DFT results

LDA gives a sheet of TaS2 (-0.8% biaxial strain in its plane) a work function of 6.0 eV.
r²SCAN gives the copper zinc sulfide CuZnS2 (P-4m2) a ρ_calc of 4.359 g/cm³, a mean nearest-neighbour distance of 2.274 angstrom, an a of 3.693 angstrom, a c lattice constant of 5.392 angstrom and a mean bond length between the Cu site and its 4 nearest neighbours of 2.262 angstrom.
PBE predicts that Co2RuNi (P-6m2) (remark: not the ground state) has an ωp ∥ c of 4.441 eV, an orientation-averaged ρλ product of 5.862 10⁻¹⁶ Ω m², a basal-plane ρλ of 5.080 10⁻¹⁶ Ω m² and a c-axis resistivity scaling figure of merit (ρ0λ) of 8.476 10⁻¹⁶ Ω m².
bond-order (force field) predicts that ordered CdSe0.4Te0.6 (I-4m2) (shear strain of +2.4% between the [110] and [001] directions) has a strain energy Es of 1.316 meV per atom and a shear stress σs of 0.555 GPa.
PBEsol predicts that As1 S3 Tl3 (R3m) (shear strain of +2.25% between the [0001] and [11-20] directions) has a mean nearest-neighbour distance of 2.584 angstrom, a minimum first-shell coordination distance d_min of S of 2.270 angstrom and a longest S bond length in the first coordination shell of 2.270 angstrom.
PBE predicts that C1 Ge4 Si3 Sn2 (P3m1) (under 2 GPa pressure) has an a of 3.909 angstrom, a c lattice constant of 16.47 angstrom, a ρ_calc of 4.755 g/cm³, a mean nearest-neighbour distance of 2.341 angstrom, a minimum first-shell coordination distance d_min of Sn of 2.551 angstrom and a longest Sn bond length in the first coordination shell of 2.639 angstrom.
PBE gives the calcium lead tin oxide CaPbSn2O6 (Amm2) (under 8 GPa pressure) a V/N of 13 Å3/atom.
PBE gives the strontium lead ruthenium oxide SrPbRu2O6 (I-42m) a total magnetic moment per atom of 0.4 μB/atom.
r²SCAN gives Hf1 P1 Sb1 Ti1 (P-3m1) (P3m1 ordering, 10% unlike pairs) a DOS near EF (about ±0.4 eV) of 0.340 states/eV per atom and a total-energy difference E − E(ordered P63mc) of 6.121 meV per atom.
PET-MAD-S 1.6 (machine-learned potential) predicts that the indium gallium sulfide InGaS3 (Cm) (remark: doubtful: it relaxed to a cell whose proportions differ from the given one's by over 8%; without LO-TO splitting) has a maximum zone-center phonon frequency (no LO-TO splitting) of 386 cm^-1.
r2SCAN0 predicts that α-anhydrous magnesium sulfate has a calculated Eg^dir of 9.008 eV.
PBE predicts that As4 C1 Zr4 (I4/mmm) has a V/N of 27 Å3/atom.
PBE0@PBE gives S5 Se1 Sn3 (P3m1) ((0001)-plane biaxial strain: -1.5%) a calculated band-gap energy of 2.0 eV.
PBE predicts that Al1 As2 In3 N2 (Cmm2) (same cell size and shape as In3AlN2P2) has a calculated band-gap energy of 0.0 eV.
PBEsol predicts that the lithium chromium sulfide LiCrS2 (C2/m) has a total magnetic moment per atom of 0.0 μB/atom.
SevenNet-0 (machine-learned potential) predicts that the ruthenium germanide Ru2Ge3 (P-4c2) ((001)-plane biaxial strain: +0.75%) has a V/N of 16 Å3/atom. In experiments on unstrained Ru2Ge3 (P-4c2), the volume is 14.76 Å³/atom (diffraction).
PBEsol gives YAlO3 (I4/mcm) (remark: without LO-TO splitting) a maximum zone-center phonon frequency (no LO-TO splitting) of 790 cm^-1.
PBE gives O5 Si1 W1 (Pm) (remark: doubtful: it includes the strain energy of another functional's geometry) a formation enthalpy of -2.1 eV/atom.
PBE gives the lutetium scandium indium nitride LuScInN3 (Imm2) a conduction-band effective mass of 0.37 mₑ.
RPBE predicts that the silver gallium aluminum oxide Ag2GaAlO4 (C2/m) (remark: doubtful: the gap is so narrow that the bands may be inverted) has a conduction-band effective mass of 0.21 mₑ.
PBEsol gives the lithium gold germanide Li2AuGe (F-43m) (under 3 GPa pressure) a V/N of 14 Å3/atom. In the lab, Li2AuGe (F-43m) at ambient pressure shows a volume of 14.68 Å³/atom (diffraction).
TPSS predicts that the hafnium titanium niobium nitride Hf3TiNb2N6 (C2/m) (-1.5% uniaxial strain parallel to [001]) has a DOS near EF (about ±0.4 eV) of 0.352 states/eV per atom.
r²SCAN predicts that the yttrium scandium indium nitride YScIn2N4 (Cm) has a conduction-band effective mass of 0.18 mₑ.
PBE predicts that NbN (Fm-3m) has a DOS near EF (about ±0.2 eV) of 0.457 states/eV per atom and a mean magnitude of the group velocity on the Fermi surface of 8.637 10⁵ m/s.